Si2O3Cl2 (R-3): theory against experiment

Volume. Calculations give 19.63 Å³/atom with r2SCAN+D4 and 19.25 Å³/atom with r2SCAN+rVV10. Measurements give 20.34 Å³/atom (291 K, diffraction).